Computed values

Within PBE0, c-BP is found to have a calculated smallest valence-to-conduction band gap at the same k-point of 5.105 eV. Experimentally, BP (F-43m) has a smallest direct gap of 4.25 eV (film, photo- and electroreflectance).
Within r2SCAN, AgAl [P3m1] is found to have a phonon-limited in-plane resistivity ρab at 300 K of 8.608 μΩ-cm, an e-ph resistivity at 300 K (I ∥ c) of 9.498 μΩ-cm, an e-ph coupling constant of 0.382 and a 300 K electron mean free path of 16.28 nm.